Computed values

cubic perovskite KTaO3 / PBEsol / mean atomic volume: 12.7 Å³/atom [measured: volume = 12.69 Å³/atom (298 K, diffraction)]